DFT results

RhPt$_{5}$ intermetallic [P4/mmm] | r2SCAN | atomic volume: 15.1 Å³ per atom
Y$_{2}$Pt$_{2}$In intermetallic [P4/mbm] | r2SCAN | atomic volume: 22.0 Å³ per atom
Ca$_{2}$BiO$_{2}$(AsO$_{4}$) [Cmc2$_{1}$] | r2SCAN | atomic volume: 14.7 Å³ per atom [experiment: volume 14.75 Å³/atom (diffraction)]
IrVO5 [C2/c] | r2SCAN+U | atomic volume: 13.1 Å³ per atom